Q: What does PET-OMAD-S (machine-learned potential) give for orthorhombic palladium monogermanide?
A: The cell volume per atom is 15.8 Å^3/atom.
Experimentally, it has a volume of 15.75 Å³/atom (diffraction).

Q: What does vdW-DF-cx give for a two-dimensional crystal of vulcanite (copper monotelluride) (2 monolayers)?
A: The vacuum work function is 4.42 eV.

Task: estimate the GGA-PBEsol result for the (010) facet of Ir3Pt [#59] (thickness t = 7.7 Å).
Answer: vacuum work function 5.70 eV

Q: What does GGA-PBE give for the (111) facet of CaF2-type nickel disilicide (thickness t = 6.2 Å) (remark: doubtful: it includes the strain energy of another functional's geometry)?
A: The surface energy is 1.03 J m-2.

Q: What does GGA-PBE give for GaScAl2B2N6 [Cm]?
A: The orientationally averaged electronic relative permittivity εr,∞ is 5.686 and the long-wavelength refractive index n∞ averaged over polarisation directions is 2.385.

Task: estimate the GGA-PBE result for the point defect Bi_Sn in SnSi2Ge3 [#156] (site fraction 1/4).
Answer: energy of substitution 0.80 eV

Q: What does PBE+U give for BeZnS2 [#115]?
A: The cell volume per atom is 17.2 Å^3/atom.

Task: estimate the optB88-vdW result for the (100) facet of Nb2AsP [#25] (thickness t = 8.4 Å) (remark: doubtful: it includes the strain energy of another functional's geometry).
Answer: surface energy 2.43 J m-2

Task: estimate the PET-OMat-S (machine-learned potential) result for CaMnCoP2 [#119].
Answer: lowest optical phonon frequency at Γ (imaginary shown as negative) 181.8 cm^-1

Task: estimate the GGA-PBEsol result for the point defect Mn_Fe in KFe2As2 [#139] (site fraction 1/10).
Answer: average DOS within approximately ±0.4 eV of the Fermi level 0.764 states/eV per atom, spin polarization around the Fermi energy -50.85 %, total spin magnetic moment of the cell 7.971 Bohr magnetons and largest single-site spin moment (m_max) 2.439 Bohr magnetons

Task: estimate the PET-OMat-S+D3(BJ) (machine-learned potential) result for Bi2Sb4Se3Te6 [C2/m].
Answer: cell volume per atom 30.7 Å^3/atom

Task: estimate the LDA result for a two-dimensional crystal of ZrTiSe4 [#10] (3 monolayers).
Answer: density of states at the Fermi energy 0.182 states/eV per atom